First-principles data

* Ga3Al3TeSe2S3 [P31m], -1% biaxial strain in the (0001) plane: LDA volume per atom 23.1 Å³/atom
* NbAs2 [C2/m]: N12 volume per atom 17.2 Å³/atom [expt.: volume = 18.01 Å³/atom (295 K, diffraction)]
* trigonal Eu₂O₂Se [P3̄m1], -3% uniaxial strain along [11-20]: SevenNet-l3i5 (machine-learned potential) volume per atom 19.3 Å³/atom
* hexagonal CoRhTa [P6₃/mmc], +3% biaxial strain in the (0001) plane: PBEsol volume per atom 14.1 Å³/atom
* TiIn [P4/mmm]: LDA volume per atom 17.7 Å³/atom
* hexagonal CuNiTa [P6̄m2]: EAM (force field) volume per atom 13.3 Å³/atom
* tetragonal AgAu₂Mg₃ [P4/mmm]: HSE06 volume per atom 17.9 Å³/atom
* tetragonal Fe₂YGeSi [I4mm]: HSE12s (remark: doubtful: the cell isn't fully relaxed) volume per atom 17.6 Å³/atom
* tetragonal AlMoNbTi [P4mm]: TM volume per atom 16.3 Å³/atom
* rhombohedral WO₂ [R3m]: optB88-vdW volume per atom 11.6 Å³/atom [expt.: WO2 (P21/c): volume = 11.09 Å³/atom (diffraction)]
* monoclinic ordered Na₁.₅Li₀.₅SrO₂ [Cm]: PBEsol volume per atom 14.5 Å³/atom
* tetragonal Ni₂PdVGe₂ [P4mm], at 10 GPa: MS-PBEl volume per atom 12.6 Å³/atom
* tetragonal PtRuSc₂ [P4/mmm], +3% biaxial strain in the (100) plane: SOGGA volume per atom 17.0 Å³/atom
* tetragonal AlGaScN₃ [I4mm], -1.6% uniaxial strain along [001]: PET-OMat-S (machine-learned potential) volume per atom 10.0 Å³/atom
* triclinic PtTi₃S₄Se₂Te₂ [P1]: HSE06+D3(BJ) volume per atom 20.2 Å³/atom
* monoclinic CaSb₂ [P2₁/m]: HISS (remark: doubtful: it relaxed to a cell whose proportions differ from the given one's by over 8%) volume per atom 29.6 Å³/atom
* monoclinic Nb₂Zr₂CN [P2/m]: HSEsol volume per atom 14.7 Å³/atom
* Ca3VO4 [P2/c]: HSE06 volume per atom 12.7 Å³/atom
* cubic CdZr₃ [Pm3̄m]: PBEsol+SOC volume per atom 21.2 Å³/atom
* orthorhombic ZnInTlSiTe₄ [I222], +1.5% uniaxial strain along [100]: BEEF-vdW volume per atom 32.9 Å³/atom
* orthorhombic BiLi₂Cs [Pmmn]: PBEsol+SOC volume per atom 32.5 Å³/atom
* trigonal ordered Mg₀.₅Cd₀.₅S₀.₅Te₀.₅ [P3m1]: vdW-DF3-opt2 volume per atom 29.1 Å³/atom
* hexagonal CaHOBr [P6₃mc]: AM05 volume per atom 17.2 Å³/atom
* In2Al5P3As4 [R3m]: PBEsol volume per atom 23.2 Å³/atom
* B11 AgTi [P4/nmm], +1.6% uniaxial strain along [110]: r2SCAN volume per atom 17.2 Å³/atom [expt.: unstrained AgTi (P4/mmm): volume = 17.17 Å³/atom (diffraction)]
* tetragonal SnFr₂Cl₄ [I4/mmm]: rMS-RPBEl volume per atom 42.8 Å³/atom
* trigonal Mg₂B [P3̄m1]: PBEsol volume per atom 15.7 Å³/atom
* trigonal Ga₂Ni₃Mn [P3̄m1]: HSE12 (remark: doubtful) volume per atom 12.5 Å³/atom
* Hf2TaAlC4 [Pmmm]: LDA volume per atom 11.2 Å³/atom
* HfScCoNi [Amm2]: SevenNet-0 (machine-learned potential) volume per atom 16.2 Å³/atom
* tetragonal NiCuPt₂Zr₈ [I4/mmm]: EAM (force field) volume per atom 19.6 Å³/atom
* monoclinic ordered In₀.₇₅Al₀.₂₅Sb₀.₇₅As₀.₂₅ [Cm]: r2SCAN volume per atom 31.8 Å³/atom